Simulation summary

When a neutral Ga vacancy (site 1 of 4) in AlGa$_{4}$InSb$_{6}$ (#156) (36-atom simulation cell, with respect to the elemental phases) is calculated with r2SCAN (remark: doubtful), the E$_{form}$ is 2.42 eV.
When the (0001) face of ordered W$_{0.8}$Mo$_{0.2}$ (#166) (13.6 Å thin film) is calculated with r2SCAN, the work function Φ is 4.26 eV.
We ran PBEsol on KCo2In9 (P6/mmm) and found that its a is 8.712 angstrom and its unit cell dimension c is 4.190 angstrom. In experiments on KCo2In9 (P6/mmm), a = 8.791, c = 4.236 Å (293 K, diffraction).
We ran LDA on HfSeTe (#156) and found that its D(E) averaged from about 0.2 eV below to about 0.2 eV above E$_{F}$ is 0.246 states/eV per atom and its mean Fermi velocity ⟨v$_{F}$⟩ is 4.259 10⁵ m/s.
When an isolated sheet of Y$_{2}$GeI$_{2}$ (#166) (1-layer slab) is calculated with LDA (remark: doubtful: it includes the strain energy of another functional's geometry), the formation energy from the elements is -1.46 eV atom⁻¹.
When the (100) face of FeMgF$_{4}$ (#65) (13.3 Å thin film) is calculated with PBEsol, the work function Φ is 5.39 eV.
When a neutral Sn-on-Si antisite in SnSiO4 (Cmmm) (24-atom cell) is calculated with LAK, the theoretical widest gap in the density of states around E$_{F}$ is 3.141 eV and the theoretical E$_{gap}$ (HOMO-LUMO) is 3.141 eV.
We ran r2SCAN on AlGaNAs (#156) and found that its D(E) averaged from about 0.4 eV below to about 0.4 eV above E$_{F}$ is 0.068 states/eV per atom.
We ran PBE on a neutral Hf interstitial in HfLi$_{2}$F$_{6}$ (#162) (supercell of 27 atoms) and found that its largest atomic shift in the host crystal is 3.676 angstrom.
We ran LDA on a neutral Hf vacancy (next to 3 Se and 3 Te) in ordered HfSe$_{0.5}$Te$_{1.5}$ (#156) (supercell of 24 atoms) and found that its D(E) averaged from about 0.4 eV below to about 0.4 eV above E$_{F}$ is 0.369 states/eV per atom.
We ran vdW-DF-C09 on a sheet of H4SnN2F2 (C2/m) (1 layer) and found that its electron affinity (EA) is 2.29 eV.
We ran PBEsol on the (11-20) surface of InGa3C3 (P-6m2) (3.4 Å film) and found that its γ$_{surf}$ is 1.21 J m⁻².
We ran AM05 on L10 PdFe and found that its D(E) averaged from about 0.2 eV below to about 0.2 eV above E$_{F}$ is 0.722 states/eV per atom, its mean Fermi velocity ⟨v$_{F}$⟩ is 4.500 10⁵ m/s, its spin polarization ratio near the Fermi energy is -63.65 % and its highest spin moment of any atom is 2.950 Bohr magnetons. Measurements on it find an ordered moment of 3.01 μB (for Fe, extrapolated from room temperature to 0 K, by neutron diffraction).
When neutral antisite S on the C sublattice in Al$_{2}$CS (#160) (supercell of 28 atoms) is calculated with SCAN (remark: doubtful), the total spin magnetic moment of the cell is 0.222 Bohr magnetons and the highest spin moment of any atom is 0.004 Bohr magnetons.
When tetragonal InAgS$_{2}$ is calculated with PBEsol, the a is 5.801 angstrom, the unit cell dimension c is 11.34 angstrom, the crystallographic density D$_{x}$ is 4.992 g/cm^3, the mean NN distance is 2.486 angstrom and the shortest interatomic distance is 2.478 angstrom. When it is measured, a = 5.828, c = 11.19 Å (chalcopyrite, 298 K, low-temperature form) and the density is 5 g/cm³ (chalcopyrite, X-ray).
We ran HSE06 on the (010) face of mohite (SnCu$_{2}$S$_{3}$) (11.4 Å thin film) and found that its theoretical E$_{g}$ is 0.97 eV.
When the (10$\bar{1}$0) face of L11 CuPt (#166) (4.7 Å thin film) is calculated with PBE, the mean NN distance is 2.558 angstrom, the extent of the slab's atomic coordinates along the surface normal is 3.738 angstrom and the shortest interatomic distance is 2.504 angstrom.
When the (010) face of ZnCd$_{3}$SSe$_{3}$ (#8) (10.4 Å thin film) is calculated with HSE06, the theoretical minimum direct band gap is 2.552 eV.
We ran PBEsol on neutral antisite Cl on the Br sublattice in ordered KBr$_{0.5}$Cl$_{0.5}$ (#123) (32-atom simulation cell, with respect to the elemental phases) and found that its E$_{form}$ is -0.29 eV.
When PbNaKN$_{2}$ (#115) is calculated with PET-MAD-S 1.6 (machine-learned potential), the atomic volume is 21.0 Å3/atom.
When In substituting for Zn (next to 1 Se and 3 Te) in Zn2SeTe (R3m) (1 in 14) is calculated with PBE, the a is 4.262 angstrom, the unit cell dimension c is 20.88 angstrom, the avg. dopant–NN distance (4 neighbors) is 2.781 angstrom and the relative change in volume per atom is 3.063 %.
When monoclinic InSe is calculated with PBE+D3(BJ), the theoretical E$_{g}$ is 0.54 eV. In experiments on InSe (γ (InSe-I)), the band gap is 1.27 eV (298 K).
When VMo3 (Cmmm) is calculated with PET-OMAD-S (machine-learned potential), the softest optical mode frequency at q = 0 (negative if unstable) is 115.1 cm⁻¹.
We ran PBE on a neutral H interstitial defect in ordered Mg$_{0.5}$Zn$_{0.5}$Se (#156) (supercell of 36 atoms) and found that its total spin magnetic moment of the cell is 1 Bohr magnetons and its highest spin moment of any atom is 0.402 Bohr magnetons.